Computed values

Within GGA-PBEsol, Al5CoTaTi (P4/mmm, tetragonal) (remark: not the ground state) is found to have a mean density of states in a window of roughly ±0.2 eV centred on EF of 0.783 states/eV per atom, a spin polarization near the Fermi level of -10.11 %, a G_Hill of 76.50 GPa, a polycrystalline Young's modulus (Hill) of 190.5 GPa, a c11 of 194.3 GPa and a c12 of 112.5 GPa.
Within GGA-PBEsol, Ta2BaO6 (Pbam, orthorhombic) (remark: doubtful: two programs disagree under PBEsol; without LO-TO splitting) is found to have an ω_max(Γ) of 825 cm-1.
ordered CdGeAs0.5P1.5 (C2, monoclinic) (under uniaxial strain of -1% in the [100] direction) was studied in PET-OMat-S (machine-learned potential), where its V/N equals 24 Å3/atom.
Within SCAN, Al8RhTi2 (P4/mmm, tetragonal) is found to have a mean density of states in a window of roughly ±0.4 eV centred on EF of 0.428 states/eV per atom.
NbYN2 (P6_3/mmc, hexagonal) (+4.5% isotropic strain within the (0001) plane) was studied in r²SCAN, where its strain perpendicular to the (0001) plane equals -1.960 %.
GaCd2CuSe4 (I-4, tetragonal) was studied in r²SCAN, where its lowest zone-centre optic mode frequency (negative when imaginary) equals 48.44 cm-1.
Ba3OSe2 (P-3m1, trigonal) was studied in r²SCAN, where its hole effective mass mh* harmonically averaged over directions equals 0.610 mₑ.
Within MACE-MPA-0 (machine-learned potential), MnPt (P4/mmm, tetragonal) (under uniaxial strain of +1.6% in the [001] direction) is found to have a largest normal-mode wavenumber at the simulation cell's Brillouin-zone center of 222.9 cm-1, an elastic strain energy of 1.489 meV atom⁻¹ and a tension-positive uniaxial stress of 2.042 GPa.
Within DFT-LDA, PbSnSe2 (P4/mmm) (-0.8% biaxial strain in the (001) plane) is found to have a calculated band-gap energy of 0.0 eV.
ordered Hf0.5Ti0.5Ag (P4mm, tetragonal) was studied in HSE, where its lowest zone-centre optic mode frequency (negative when imaginary) equals 120.8 cm-1.
Ga2S5 (C2/m, monoclinic) was studied in r2SCAN+D3(BJ), where its V/N equals 21 Å3/atom.
Within PET-OMat-S (machine-learned potential), Ca2NiPt3 (R-3m) is found to have a c44 of 43.48 GPa, a Hill-averaged Poisson ratio of 0.300, a polycrystalline longitudinal sound velocity of 4.181 km/s, a vt (polycrystal) of 2.233 km/s and an elastic Debye temperature θD of 283.1 K.
Within RPA@r2SCAN, AuTi2 (I4/mmm, tetragonal) is found to have an enthalpy of formation of -0.4 eV/atom.
ilmenite-type VCoO3 (R-3, rhombohedral) was studied in GGA-PBEsol, where its magnetic moment equals 0.4 μ_B/atom.
Within GGA-PBEsol, MoNi4 (I4/m) (-3% biaxial strain in the (001) plane) is found to have a V/N of 11 Å3/atom. In the lab, unstrained MoNi4 (I4/m) shows a volume of 11.66 Å³/atom (diffraction).
Within SG4, ordered Ga0.75Al0.25P0.75Sb0.25 (R3m, rhombohedral) is found to have a hole effective mass mh* harmonically averaged over directions of 0.182 mₑ.